Calculations on the (110) surface of Pt5Pd (P4/mmm) (7.8 Å film) with LDA yield a density of states within about 0.2 eV of the Fermi energy of 1.780 states/eV per atom.

Calculations on the (111) surface of Ni2Si (Fm-3m) (15.2 Å film) with r2SCAN yield a surface formation energy of 1.53 J/m2.

Calculations on Ag3 Cu2 Pt2 (Fmmm, #69) with MACE-MPA-0 (machine-learned potential) yield a volume of 15.5 Å3/atom.

With r2SCAN, we obtain for a neutral Hf_Ni center (site 2 of 3) in Ca1 Hf2 Ni9 (R-3m, #166) (supercell size: 36 atoms) a density of states within about 0.4 eV of the Fermi energy of 0.823 states/eV per atom, a cell spin magnetic moment of 0.000 μB and a highest spin moment of any atom of 0.000 μB.

With AM05, we obtain for Na3 Nb1 Se4(001) surface (I-43m, #217) (film thickness 11.0 Å) a VBM depth below vacuum of 5.66 eV.

With PET-OMAD-S+D3(BJ) (machine-learned potential), we obtain for Bi1 S5 Sb1 Sn2 (Cm, #8) a θD from elastic constants of 216.9 K.

With HSE06, we obtain for Ag1 Ga1 In2 Sc4(10-10) surface (R-3m, #166) (film thickness 4.2 Å) an electron work function of 3.66 eV.

With MEAM (force field), we obtain for Al5 Co1 Ni4 (C2/m, #12) (remark: doubtful: it relaxed to a cell whose proportions differ from the given one's by over 8%) a frequency of the lowest Γ-point optical mode (negative values denote imaginary frequencies) of 123.4 1/cm.

Calculations on a 2D slab of Mo3 Re2 S10 (Cm, #8) (1-layer slab) with r2SCAN yield a CBM depth below vacuum of 4.37 eV.

Calculations on W substituting for Cd in CdIn2O4 (I41/amd) (1 in 4) with WC (remark: doubtful: the moment doesn't fit the electron count, so bands are partly filled on this k-mesh) yield a cell spin magnetic moment of 1.889 μB and a highest spin moment of any atom of 0.727 μB.

Calculations on Ag1 Fe1 Zr4 (P4/mcc, #124) with PBEsol yield a frequency of the lowest Γ-point optical mode (negative values denote imaginary frequencies) of 71.48 1/cm.

With HSE06, we obtain for a Nb_Ta center (site 1 of 2) in Mo13 Ta3 (Amm2, #38) (1 out of 6) a density of states within about 0.4 eV of the Fermi energy of 0.400 states/eV per atom.

With PBEsol, we obtain for Ag5 Cu2 (R-3m, #166) a K0 of 128 GPa.

With r²SCAN+rVV10, we obtain for a neutral Ge_Sn center (next to 4 C) in C4 Ge2 Si3 Sn3 (Cm, #8) (36-atom cell, μi = μi(pure element)) (remark: doubtful: it includes the strain energy of another functional's geometry) a formation energy E_f of 0.97 eV.

Calculations on a Ta_Ti center in Mo5 Nb2 Ti1 (I4/mmm, #139) (1 out of 4) with r²SCAN+SOC (remark: doubtful: it includes the strain energy of another functional's geometry) yield a substitutional energy of -0.24 eV.

Calculations on an In_Sn center in chalcopyrite CdSnAs₂ (I-42d, #122) (1 out of 8) with HISS yield a calculated width of the largest electronic gap close to EF of 0.645 eV and a calculated ε(lowest unoccupied) − ε(highest occupied) of 0.000 eV. Experiment gives undoped CdSnAs2 (I-42d) a band gap of 0.26 eV.